## triclinic C7H11NO5 (P-1, triclinic), ε_[010] = -2%, uniaxial
HSE06+D3(BJ) results
computed energy band gap: 3.89 eV

## orthorhombic Sn2Si4C5Ge (Pmm2, orthorhombic), P = 5 GPa
DFT (PBEsol) results
computed energy band gap: 0.00 eV

## monoclinic CuCoP2O7 (C2, monoclinic), P = 8 GPa
LDA+U results
computed energy band gap: 0.00 eV

## orthorhombic Mg2Zn3SeSTe3 (C2221, orthorhombic)
TASK results
computed energy band gap: 3.17 eV

## NTe (Cmcm)
HSE06+D3(BJ) results
computed energy band gap: 0.00 eV

## monoclinic Sr2MgGa2As4 (C2/m, monoclinic), shear strain of +3% between the [100] and [010] directions
MS-PBEl results
computed energy band gap: 0.00 eV

## tetragonal ordered PbS0.5Se0.5 (P4/mmm, tetragonal)
HSEsol results
computed energy band gap: 0.67 eV
experiment: PbS0.5Se0.5 (alloy, Fm-3m): band gap 0.33 eV (300 K)

## tetragonal CdMnGe (P4/nmm, tetragonal)
HSEsol results
computed energy band gap: 0.00 eV